Formula & Symmetry & Case & Theory & Remark & Maximum zone-center phonon frequency (no LO-TO splitting) [1/cm] & measured \\
\hline
K₂SeS & P6₃mc, #186 & +4.5% (0001) biaxial strain, out-of-plane dimension fixed & r²SCAN & without LO-TO splitting & 356 & - \\
Rh₃CuIn₄ & P4/mmm, #123 & - & HSE & without LO-TO splitting & 189 & - \\
Ti2NbSi2 & P4/mbm & +1.5% uniaxial strain along [110] & PET-OMat-S (machine-learned potential) & without LO-TO splitting & 456 & - \\
LuMgPO & R-3m, #166 & - & GGA-PBEsol & without LO-TO splitting & 500 & - \\
CdMoN₂ & P6₃mc, #186 & - & PET-OMat-S (machine-learned potential) & without LO-TO splitting & 673 & - \\
CoMoN₂ & P6₃mc, #186 & - & r²SCAN & doubtful; without LO-TO splitting & 834 & - \\
carborundum (SiC) & Cmmm, #65 & P = 9 GPa & r²SCAN+D3(BJ) & doubtful: the k-mesh, or the interpolation on it, may be too coarse; without LO-TO splitting & 1475 & SiC (3-layer polytype, F-43m) at ambient pressure: highest zone-centre phonon = 795 cm⁻¹ (Raman) \\
HgZn₃Se₂Te₂ & R3m, #160 & under uniaxial strain of +2% in the [1-100] direction & MACE-MPA-0 (machine-learned potential) & without LO-TO splitting & 202 & - \\
CaPtLi2 & P4/mmm & - & rev-vdW-DF2 & without LO-TO splitting & 393 & - \\
CF₅NS₂ & P-1, #2 & P = 1 GPa & MACE-MPA-0+D3(BJ) (machine-learned potential) & without LO-TO splitting & 1914 & - \\
tin(IV) sulfide (SnS₂) & Fd-3m, #227 & under uniaxial strain of -2.4% in the [001] direction & GGA-PBEsol & without LO-TO splitting & 318 & unstrained SnS2 (P-3m1): highest zone-centre phonon = 339 cm⁻¹ (single crystal, room-temperature far-infrared reflectivity) \\
Sr₂PtAl & R3m, #160 & under uniaxial strain of +2% in the [11-20] direction & r²SCAN & without LO-TO splitting & 296 & - \\
chalcopyrite copper gallium selenide & - & under uniaxial strain of +0.8% in the [100] direction & CHGNet 0.3.0+D3(BJ) (machine-learned potential) & without LO-TO splitting & 206 & unstrained CuGaSe2 (chalcopyrite, I-42d): highest zone-centre phonon = 273 cm⁻¹ (single crystal, E mode, Raman) \\
TiWSe₂Te₂ & P3m1, #156 & - & rVV10 & without LO-TO splitting & 300 & - \\
Zr₆Al₂P & P-62m, #189 & - & GGA-PBEsol & without LO-TO splitting & 371 & - \\
Cs₂SrH₄ & I4/mmm, #139 & - & GGA-PBEsol & without LO-TO splitting & 1100 & - \\
HfZrCoNi & Amm2, #38 & -1% (001) biaxial strain & r²SCAN & without LO-TO splitting & 229 & - \\
Ti₂Se & P6₃/mmc, #194 & -1.2% (0001) biaxial strain & r²SCAN & without LO-TO splitting & 337 & - \\
Zr₅In₃ & Cmmm, #65 & using the Ti₅In₃ cell parameters & GGA-PBEsol & without LO-TO splitting & 272 & - \\
InB₃N₂As₂ & P3m1, #156 & - & r²SCAN & without LO-TO splitting & 948 & - \\
TiTeHBr & R3m, #160 & using the ZrTeHBr cell parameters & r²SCAN+D3(BJ) & without LO-TO splitting & 861 & - \\
SnPtS₂Se₂ & P-3m1, #164 & +1% (0001) biaxial strain & rev-vdW-DF2 & doubtful: it relaxed to a cell whose proportions differ from the given one's by over 8%; without LO-TO splitting & 302 & - \\
CaNiCuSi2 & I-4m2 & - & MACE-MPA-0 (machine-learned potential) & without LO-TO splitting & 338 & - \\
HgHfF₆ & Fm-3m, #225 & - & PET-MAD-S 1.6 (machine-learned potential) & without LO-TO splitting & 654 & - \\